First-principles data

Formula & Symmetry & Theory & Result & lab value \\
\hline
Zn$_{5}$YBa$_{4}$ & No. 123 & r²SCAN & free-carrier plasma energy without interband screening 4.07 eV; lowest bare plasma energy over all polarisations 2.84 eV; first (lowest) plasmon energy 8.77 eV; plasmonic quality factor −ε$_{1}$/ε$_{2}$ at 633 nm 0.39; solar absorptivity of the opaque material 37 %; daylight transmittance of a 10 nm film 35 % & - \\
Ba2SiTe4 & Pnma & r2SCAN+rVV10 & formation energy relative to the convex hull 52 meV per atom; cohesive energy (E$_{coh}$) 3.99 eV/atom; theoretical density 5.20 g/cc; formation energy E$_{f}$ calculated with spin–orbit coupling (SOC) -1.225 eV/atom & Ba2SiTe4 (monoclinic, P21/m): density = 5.2 g/cm³ (calculated from lattice parameters, X-ray) \\
AgTe$_{2}$Se$_{3}$ & No. 139 & r2SCAN+rVV10 & reflection dip wavelength λ$_{dip}$ 570 nm; reflectance at the dip 74 % & - \\
GaInZnO$_{4}$ & No. 63 & GW (G₀W₀@r2SCAN) & calculated smallest valence-to-conduction band separation at the same k-point 3.24 eV; QP weight at the VBM 0.76; Z$_{CBM}$ 0.84; calculated fundamental gap including spin–orbit effects 3.17 eV; calculated lowest direct energy gap with spin–orbit effects 3.24 eV & GaInZnO4 (R-3m): band gap = 3.27 eV (powder, optical gap), band gap = 3.5 eV (single crystal) \\
AuMgF$_{6}$ & No. 148 & r²SCAN & principal EFG component V$_{zz}$ at the Mg site -2.09 ×10²¹ V/m²; asymmetry parameter of the electric field gradient at Mg 0.11; magnitude of the Mg quadrupole coupling constant 10.1 MHz; frequency of the uppermost Mg NQR line 3.01 MHz; principal EFG component V$_{zz}$ at the F site 24.5 ×10²¹ V/m²; asymmetry parameter of the electric field gradient at F 0.11 & - \\
WFeP & P21/m & r²SCAN & DOS at the Fermi level 0.64 per eV per atom & - \\
GaY$_{8}$Te$_{4}$Se$_{3}$ & No. 166 & r2SCAN+rVV10 & Y 4d PDOS at E$_{F}$ (states/eV/Y atom) 0.48; Ga 4s PDOS at E$_{F}$ (states/eV/Ga atom) 0.003; Ga 4p PDOS at E$_{F}$ (states/eV/Ga atom) 0.12; Te 5s PDOS at E$_{F}$ (states/eV/Te atom) 0.004; Te 5p PDOS at E$_{F}$ (states/eV/Te atom) 0.066; Se 4p PDOS at E$_{F}$ (states/eV/Se atom) 0.040 & - \\
NpTlRb$_{2}$F$_{8}$ & No. 119 & r2SCAN+U & average atomic basin volume of rubidium from Bader analysis 25.3 Å3; average atomic basin volume of thallium from Bader analysis 29.2 Å3; average atomic basin volume of neptunium from Bader analysis 14.3 Å3; average atomic basin volume of fluorine from Bader analysis 15.4 Å3 & - \\
InTl$_{2}$Br$_{5}$ & No. 107 & r2SCAN+rVV10 & electron effective mass in the ab plane 0.49 m0; electron effective mass m$_{e}$* along the c direction 0.70 m0 & - \\
Pt$_{6}$Ba$_{2}$BAs & No. 166 & r²SCAN & NN Pt–B separation 2.21 Å; NN Pt–As separation 2.54 Å; NN Ba–Pt separation 3.36 Å & - \\
BiSrTeO$_{6}$ & No. 163 & r²SCAN & magnitude of the Bi quadrupole coupling constant 182 MHz; frequency of the uppermost Bi NQR line 30.3 MHz; principal EFG component V$_{zz}$ at the Te site 2.77 ×10²¹ V/m²; asymmetry parameter of the electric field gradient at Te 0.00; principal EFG component V$_{zz}$ at the O site 10.3 ×10²¹ V/m²; asymmetry parameter of the electric field gradient at O 0.80 & - \\
C$_{6}$H$_{12}$CaN$_{4}$O$_{9}$S$_{2}$ & No. 2 & r2SCAN+rVV10 & C24 -5.0 GPa; C25 -1.8 GPa; C26 -4.5 GPa; C34 1.1 GPa; C35 -3.9 GPa; C36 -1.2 GPa & - \\